DFT results

| Compound | Symmetry | Case | Method | Remark | Result | observed |
|---|---|---|---|---|---|---|
| VTiNb2O8 | Pmmm | - | PET-OMat-S (machine-learned potential) | without LO-TO splitting | highest Γ-point phonon frequency 700 cm⁻¹ | - |
| Ni3Pt | Pmmm | - | MEAM (force field) | - | average volume per atom 12.0 Å^3/atom | - |
| W7TaN8 | Fmm2 | - | PET-OMat-S (machine-learned potential) | - | lowest zone-centre optic mode frequency (negative when imaginary) 82.62 cm⁻¹ | - |
| InZr2C MAX phase | - | +2% equibiaxial strain in (0001) | LDA | - | average volume per atom 17.9 Å^3/atom | - |
| Ni2Co3Fe3 | Pmmm | - | PBEsol | - | average volume per atom 10.7 Å^3/atom | - |
| ZrS2 | - | sheet, +1.5% biaxial strain in its plane | r2SCAN | - | lowest zone-centre optic mode frequency (negative when imaginary) 152.3 cm⁻¹ | - |
| hexagonal diamond Si | P63/mmc | - | PBE | - | average volume per atom 20.4 Å^3/atom | Si (Fd-3m): volume 20.02 Å³/atom (298 K, diffraction) |
| BaSrTi2O6 | Imm2 | +3.6% biaxial strain in the (010) plane | PBEsol | - | harmonic mean of the directional hole effective masses 1.367 mₑ | - |
| Ga2AlP3 | Imm2 | - | LDA | - | average volume per atom 20.0 Å^3/atom | - |
| Bi2Te2S | R-3m | - | r2SCAN | - | computed electronic band gap 0.32 eV | band gap 0.22 eV (polycrystal, from the Seebeck coefficient against temperature) |
| Ti2SrCaO6 | Amm2 | - | PBE0 | - | computed minimum direct energy gap 4.650 eV | - |
| Al3Cu | P4/mmm | - | PBEsol | - | average volume per atom 14.8 Å^3/atom | - |
| wolframite-type NbScO4 | P2/c | - | PET-OMAD-S (machine-learned potential) | - | average volume per atom 11.5 Å^3/atom | - |
| Ag2LiH6 | P321 | -1.5% equibiaxial strain in (10-10) | LDA | - | DOS near E_F (about ±0.2 eV) 0.110 states/eV per atom; E(ε) − E(0) 1.163 meV per atom; average of the two in-plane principal stresses (tension taken as positive) -1.518 GPa | - |
| LuO2 | P4/nmm | - | r2SCAN+D4 | doubtful: it includes the strain energy of another functional's geometry | ΔH_f -2.99 eV per atom | - |
| PtMoTi2 | Fm-3m | - | PET-OMat-S (machine-learned potential) | - | average volume per atom 15.5 Å^3/atom | - |